First-principles data

Compound & Space group & System & Functional & Volume [Å³/atom] & experiment \\
\hline
PdTe2 & P-3m1 & - & optB88-vdW & 26.2 & volume = 23.90 Å³/atom (113 K, diffraction) \\
ferroelectric orthorhombic HfO2 & - & - & DFT (r2SCAN) & 11.1 & HfO2 (P21/c): volume = 11.53 Å³/atom (diffraction) \\
BaCaAl7Ga & P2 & +2% biaxial strain in the (010) plane & DFT (PBE) & 23.1 & - \\
BInSb2 & R3m & - & DFT (r2SCAN) & 26.3 & - \\
rocksalt InSb & - & +0.5% biaxial strain in the (001) plane & DFT (PBEsol) & 27.7 & unstrained InSb (F-43m): volume = 33.98 Å³/atom (diffraction) \\
Bi2OSi2 & I4/mmm & at 2 GPa & DFT (PBE) & 29.2 & - \\
Br3Si & C2/m & - & r²SCAN+D3(BJ) & 33.5 & volume = 33.76 Å³/atom (173 K, diffraction) \\
Sn2SiGeO8 & P1 & -0.8% biaxial strain in the (010) plane & DFT (r2SCAN) & 17.9 & - \\
BiSbTe3 & Cc & - & SevenNet-l3i5 (machine-learned potential) & 35.6 & - \\
In & Pm-3m & - & DFT (r2SCAN) & 28.3 & In (I4/mmm): volume = 26.02 Å³/atom (diffraction) \\
tetragonal P2Zn3 & - & -2% biaxial strain in the (100) plane & PET-OMAD-S+D3(BJ) (machine-learned potential) & 16.8 & unstrained P2Zn3 (P42/nmc): volume = 18.59 Å³/atom (diffraction) \\
AgBaLaO6Te & F-43m & - & DFT (PBEsol) & 14.4 & - \\